Compound; Symmetry; Case; Functional; Remark; Result; measured
Lu2MnAlO6; P4/mmm; -; DFT-LDA; doubtful; "D(E_F) 0.208 states/eV per atom; largest local magnetic moment (spin contribution) 1.867 μB"; -
Au4Ag; C2/m; -; DFT (PBEsol); -; "lattice constant a 9.533 Å; lattice constant b 2.887 Å; c 7.047 Å; density 17.60 g/cm³; mean nearest-neighbour (NN) spacing 2.864 Å; conventional-cell β 119.4 °"; -
YAl2Si2; P-3m1; -; SevenNet-0 (machine-learned potential); -; lowest ω_opt(Γ) (< 0 if imaginary) 110.9 cm-1; -
CaMg2Br6; -; two-dimensional (2D) nanosheet; HSE06 hybrid DFT; -; electron affinity (EA) 2.27 eV; -
ZnSnO3; R32; at 5 GPa; DFT (PBEsol); -; mean atomic volume 11.1 Å^3/atom; -
K6MgTe4; P63mc; -; DFT (PBE); -; mean atomic volume 41.4 Å^3/atom; -
BiSbTe3; -; two-dimensional (2D) nanosheet, +6% biaxial strain in its plane; DFT-LDA; -; electron affinity (EA) 5.41 eV; -
quartz (silicon dioxide); P3_221; +1.2% biaxial strain in the (0001) plane; Vashishta (force field); -; mean atomic volume 12.8 Å^3/atom; unstrained SiO2 (P3221): volume 12.58 Å³/atom (298 K, diffraction)
Ga2AlAs3; Imm2; +0.75% biaxial strain in the (001) plane; r2SCAN meta-GGA; -; "d_max from Al to its first coordination shell 2.464 Å; lattice strain perpendicular to the (001) planes -0.670 %"; -
CdHgZn3Te5; Cm; +2% uniaxial strain along [001]; PBE+D4; -; "directionally averaged hole effective mass (harmonic mean) 0.114 m₀; strain energy 1.248 meV/atom; uniaxial stress (+ tensile, − compressive) 0.653 GPa"; -
MgCdZn4O6; Cm; -1.6% uniaxial strain along [010]; PBE+D3(BJ); -; calculated band gap 0.71 eV; -
NaHgH3; Pm-3m; -; DFT (PBE); doubtful: it includes the strain energy of another functional's geometry; E_f 0.18 eV per atom; -
Ge2BiSbTe5; R3m; -; r2SCAN+rVV10; doubtful: the gap is so narrow that the bands may be inverted; effective mass of electrons 0.31 m₀; -
GeTiCSn; P3m1; on the lattice of GeSiCSn; r2SCAN meta-GGA; doubtful: the gap is so narrow that the bands may be crossed or inverted; calculated band gap 0.14 eV; -
K2TaNbS6; P4/mmm; -; DFT-LDA; -; "lattice constant a 4.775 Å; c 9.552 Å; density 4.150 g/cm³; mean nearest-neighbour (NN) spacing 2.584 Å"; -
CuMnSb; I-4m2; -; SevenNet-0 (machine-learned potential); -; mean atomic volume 19.0 Å^3/atom; -